Calculated properties

Crystal, Symmetry, Case, Functional, Remark, Result, experiment
chalcopyrite CuBSe2, -, -, r2SCAN+D3(BJ), -, static permittivity 9.8, -
CaLaGa4, Imm2, -, PET-OMat-S (machine-learned potential), doubtful: it relaxed to a cell whose proportions differ from the given one's by over 8%, bulk modulus 53 GPa, -
KGaGe, P63/mmc, -, r2SCAN+D3(BJ), -, energy of formation -0.28 eV/atom, -
Ba2SrAl2O6, C2/m, -, TASK, -, calculated smallest direct gap 4.638 eV, -
Nb3Rh, Pm-3n, -, LDA, -, density of states within about 0.2 eV of the Fermi level 0.793 states/eV per atom, -
zirconium ditelluride, R-3m, -, EV93, -, density of states within about 0.2 eV of the Fermi level 0.305 states/eV per atom, -
TaVMoRu, P4mm, +0.5% equibiaxial strain in (100), PBEsol, -, lowest optical phonon at the zone centre (negative if imaginary) 123.5 cm⁻¹, -
Sc4PAsBi2, P2/m, shear strain of +1.8% between the [010] and [001] directions, SevenNet-0 (machine-learned potential), -, energy relative to the unstrained cell 0.489 meV/atom; shear stress 0.363 GPa, -
Ge4SF6, R3, -, SevenNet-l3i5+D3(BJ) (machine-learned potential), -, lowest optical phonon at the zone centre (negative if imaginary) 69.88 cm⁻¹, -
MgPtAs, F-43m, -, AM05, -, "density of states within about 0.2 eV of the Fermi level 0.425 states/eV per atom; mean Fermi velocity 7.134 10⁵ m/s; Drude plasma energy (mean over directions) 5.880 eV; resistivity times mean free path, ρλ (mean over directions) 11.10 10⁻¹⁶ Ω m²", -
Na2LiTaS4, P-42m, -, PBEsol, -, volume 35.6 Å³/atom, -
TiTa2C2, Immm, -, HSEsol, -, calculated band gap 0.00 eV, -
HfNiTi2Si4, Pm, -, r2SCAN+SOC, -, density of states within about 0.2 eV of the Fermi level 0.537 states/eV per atom, -
TiSiC2, Pmn21, -, PBEsol, without LO-TO splitting, top optical phonon 759 cm-1, -
Ta2VFeCo2, C2/m, -, PET-OMat-S (machine-learned potential), -, energy of formation -0.25 eV/atom, -
YPd2In, Fm-3m, -, r2SCAN-L, -, density of states within about 0.2 eV of the Fermi level 0.513 states/eV per atom; mean Fermi velocity 6.780 10⁵ m/s, -
HfZrNiS4, Cm, +1% equibiaxial strain in (001), r2SCAN, -, "energy relative to the unstrained cell 2.034 meV/atom; mean in-plane stress, positive in tension 1.681 GPa", -
IrNiCu4, P4/mmm, -, HSEsol+SOC, -, calculated band gap 0.00 eV, -
3R-tungsten disulfide, -, -, HSE06+D3, -, volume 18.0 Å³/atom, volume 17.74 Å³/atom (diffraction)
AgAu3Al, Cm, -, PBEsol, -, density of states within about 0.4 eV of the Fermi level 0.278 states/eV per atom; highest zone-centre vibration of the computed cell 217.0 cm⁻¹, -
Ba2BiSbO6, C2/m, [100] axis strained uniaxially by +3%, r2SCAN, -, static permittivity 35.6, -
Y4BiAsO4, Cmmm, -, MACE-MPA-0 (machine-learned potential), -, elastic Debye temperature 280.5 K, -
ZnAsS3, C2/m, +1.5% biaxial (001) strain at constant perpendicular cell length, PBEsol+D3(BJ), -, calculated band gap 1.28 eV, -
Mg2Zn3SSe4, R3m, +1.6% biaxial strain in the (10-10) plane, r2SCAN+D3(BJ), -, volume 23.4 Å³/atom, -
Mg4SnZnO6, C2/m, -, PBEsol, -, transverse speed of sound in a polycrystal 3.057 km/s; elastic Debye temperature 465.5 K, -
Ti3Zn2Cd, Cmmm, on the lattice of Ti3Zn2Ga, PBEsol, without LO-TO splitting, top optical phonon 283 cm-1, -
molybdenum triboride, R-3m, +2.4% biaxial (0001) strain at constant perpendicular cell length, SCAN+rVV10, -, "density of states within about 0.2 eV of the Fermi level 0.111 states/eV per atom; energy relative to the unstrained cell 22.80 meV/atom; mean in-plane stress, positive in tension 15.99 GPa", -
AgAu2TeSe3I, Cm, [001] axis strained uniaxially by +3%, vdW-DF3-opt2, doubtful: it relaxed to a cell whose proportions differ from the given one's by over 8%, "energy relative to the unstrained cell 0.046 meV/atom; uniaxial stress, positive in tension 0.087 GPa", -
CsLuO2, P63/mmc, -, MACE-MPA-0 (machine-learned potential), -, shear modulus (Hill average) 49.74 GPa; Young's modulus (Hill average) 125.9 GPa; elastic constant C11 188.8 GPa; elastic constant C12 56.10 GPa; elastic constant C13 37.85 GPa; elastic constant C33 166.5 GPa, -
InGa4Al3N8, R3m, -, PBEsol, -, elastic constant C13 86.77 GPa; elastic constant C33 392.2 GPa; elastic constant C44 81.11 GPa; Poisson's ratio (Hill average) 0.274; Vickers hardness (empirical estimate) 14.74 GPa; longitudinal speed of sound in a polycrystal 7.699 km/s, -
Sc3Zn, I4/mmm, -, r2SCAN, -, "density of states within about 0.2 eV of the Fermi level 1.535 states/eV per atom; mean Fermi velocity 1.724 10⁵ m/s; Drude plasma energy (mean over directions) 2.686 eV; Drude plasma energy (in the basal plane) 2.416 eV; Drude plasma energy (along c) 3.158 eV; resistivity times mean free path, ρλ (mean over directions) 13.93 10⁻¹⁶ Ω m²", -
Ti2IrNi3, R-3m, -, PET-OMat-S (machine-learned potential), -, shear modulus (Hill average) 95.30 GPa; Young's modulus (Hill average) 247.7 GPa; elastic constant C11 332.3 GPa; elastic constant C12 140.6 GPa; elastic constant C13 137.0 GPa; elastic constant C33 357.9 GPa, -